With DFT-PBE, we obtain for Ba3VO5 (I4/mcm) a density of 5.579 g/cm^3, an average nearest-neighbor distance of 2.221 Å, an a of 7.370 Å, a unit-cell edge length c of 11.90 Å and a V-site bond length averaged over the 4 nearest neighbours of 1.794 Å. Calculations on Pt3S2Se4 (C2/m) with PET-MAD-S 1.6+D3(BJ) (machine-learned potential) (remark: doubtful: it relaxed to a cell whose proportions differ from the given one's by over 8%) yield an enthalpy of formation of -0.48 eV atom⁻¹. Calculations on Hg3SeTe2 (P3m1) with MACE-MPA-0 (machine-learned potential) yield a shear modulus (VRH average) of 14.10 GPa, a VRH Young's modulus of 37.61 GPa, an elastic constant C11 of 61.37 GPa, an elastic constant C12 of 28.42 GPa, an elastic constant C13 of 23.33 GPa and an elastic constant C33 of 66.00 GPa. Calculations on Ti2Pt2GeSi (Pmn21) (+1% uniaxial strain along [010]) with rSCAN (remark: doubtful: the average over energy may be far from the value at the Fermi level itself, and can even change the other way) yield a DOS near EF (about ±0.4 eV) of 0.388 states/eV per atom. With DFT-PBEsol, we obtain for Sc2InAlN4 (Pmmm) (pressurized to 5 GPa) a calculated minimum direct band gap of 0.781 eV. Calculations on PbSnO2 (P4mm) with DFT (LDA) yield a mean atomic volume of 17.4 Å³/atom. Calculations on Mo3WS8 (Pmm2) ((010)-plane biaxial strain: +0.8%) with rev-vdW-DF2 yield a hole eff. mass (directional harmonic avg.) of 0.653 m₀. With DFT-PBEsol, we obtain for ZrSnO4 (Cmmm) (-3% biaxial strain in the (010) plane, other dimensions held) a calculated minimum direct band gap of 2.607 eV. With r2SCAN+D3(BJ)-ATM, we obtain for ThP (Pm-3m) an enthalpy of formation of -1.34 eV atom⁻¹. As measured, ThP (Fm-3m) has a formation enthalpy of -83.2 kcal/mol (single crystal, 298 K). Calculations on CuAu-I ordered InGaAs2 (P-4m2) with HSEsol yield a calculated minimum direct band gap of 0.278 eV. Experiment gives Ga0.5In0.5As (alloy, F-43m) a band gap of 0.72 eV (polycrystal, 300 K, direct, n = 5e16 to 2.5e18 cm-3, photoconductivity). With DFT-PBE, we obtain for SiSbAsO7 (P63) (pressurized to 5 GPa) an electron effective mass m* of 0.47 m₀. With MACE-MPA-0 (machine-learned potential), we obtain for BaCuNiP2 (I-4m2) an elastic constant C44 of 35.99 GPa. With rev-vdW-DF2, we obtain for ZnFeSe2 (P-4m2) (lattice fixed to that of MnFeSe2) a DOS near EF (about ±0.2 eV) of 0.753 states/eV per atom, a mean Fermi speed of 2.427 10⁵ m/s, a spin polarization near EF of -50.18 % and a highest spin moment of any atom of 2.329 μB. Calculations on KSn2Cl5 (I4/mcm) (at 1 GPa) with DFT-r2SCAN yield a hole eff. mass (directional harmonic avg.) of 1.248 m₀. Calculations on In3AlN4 (Pm) with PET-OMat-S (machine-learned potential) yield a shear modulus (VRH average) of 65.67 GPa, a VRH Young's modulus of 169.2 GPa, a ν (Hill average) of 0.288, a Vickers hardness (empirical model) of 9.917 GPa, a polycrystalline longitudinal sound velocity of 6.018 km/s and a polycrystalline transverse sound velocity of 3.283 km/s. Calculations on CdO (P42/mnm) with PET-MAD-S 1.6 (machine-learned potential) yield a mean atomic volume of 16.9 Å³/atom. As measured, CdO (Fm-3m) has a volume of 12.94 Å³/atom (diffraction). With PBE0@PBE, we obtain for W2MoS6 (P3m1) (-1.5% biaxial strain in the (0001) plane) a calculated minimum direct band gap of 3.083 eV. With SevenNet-l3i5 (machine-learned potential), we obtain for TiWCN (R3m) a shear modulus (VRH average) of 87.58 GPa, a VRH Young's modulus of 241.3 GPa, an elastic constant C11 of 447.9 GPa, an elastic constant C12 of 280.5 GPa, an elastic constant C13 of 260.4 GPa and an elastic constant C33 of 464.0 GPa. With DFT-PBEsol, we obtain for Sr2ZrTiO6 (I4/m) (uniaxial strain ε = +0.5% along [001]) an E(ε) − E(0) of 0.273 meV per atom and an axial stress under uniaxial loading (tensile positive) of 1.413 GPa. Calculations on Nb4S3Se5 (P3m1) (under biaxial strain of +3% in the (0001) plane, other dimensions fixed) with GFN1-xTB (tight binding) yield a calculated band-gap energy of 0.00 eV. Calculations on In2PO5 (P-1) ((001)-plane biaxial strain: -1%) with DFT-PBEsol (remark: doubtful) yield a hole eff. mass (directional harmonic avg.) of 2.241 m₀. With PBE+D3(BJ), we obtain for NbMo3S8 (Imm2) ((010)-plane biaxial strain: +1.6%) (remark: doubtful) a DOS near EF (about ±0.4 eV) of 0.235 states/eV per atom. Calculations on BaGa2H2 (P-3m1) (uniaxial strain ε = +1.5% along [0001]) with DFT-r2SCAN yield a mean atomic volume of 17.7 Å³/atom. When unstrained BaGa2H2 (P-3m1) is measured, the volume is 17.40 Å³/atom (diffraction). Calculations on GeScSbTe4 (R3m) with rev-vdW-DF2 yield a calculated band-gap energy of 0.17 eV. With LAK, we obtain for BaHg2SnO5 (P3m1) (lattice fixed to that of PbHg2SnO5) a calculated band-gap energy of 0.00 eV. Calculations on Ba4Ti2PtO10 (Cmce) (+2% uniaxial strain along [010]) with PET-MAD-S 1.6 (machine-learned potential) yield an E(ε) − E(0) of 2.131 meV per atom and an axial stress under uniaxial loading (tensile positive) of 2.235 GPa. Calculations on chromium nitride (CrN) (I4/mmm) (pressurized to 10 GPa) with DFT-PBEsol yield a highest spin moment of any atom of 1.865 μB. When CrN (orthorhombic antiferromagnetic, Pnma) at ambient pressure is measured, the ordered moment is 2.36 μB (for Cr, neutron diffraction). With DFT-r2SCAN, we obtain for fcc silver an elastic constant C44 of 45.96 GPa. In the lab, it shows a C44 of 44 GPa (fcc, single crystal). With GFN1-xTB (tight binding), we obtain for Si4GeSn3 (P2) (sheared by +0.75% between the [001] and [010] axes) an E(ε) − E(0) of 0.069 meV per atom and a shear stress τ of 0.121 GPa. Calculations on a freestanding sheet of WSSe (+3% in-plane uniaxial strain perpendicular to the shortest lattice vector, other dimensions fixed) with GFN1-xTB (tight binding) yield a minimum optical phonon frequency ω_min at the Γ point (imaginary modes negative) of 94.81 cm⁻¹. With optB88-vdW, we obtain for CrNbS2Se2 (P3m1) (lattice fixed to that of CrVS2Se2) (remark: doubtful) a DOS near EF (about ±0.2 eV) of 0.515 states/eV per atom. Calculations on 2H-SiC (P63mc) (-1.5% uniaxial strain along [11-20]) with HSE06@PBE yield a calculated minimum direct band gap of 5.117 eV. As measured, unstrained SiC (cubic, F-43m) has a smallest direct gap of 6.0 eV (300 K).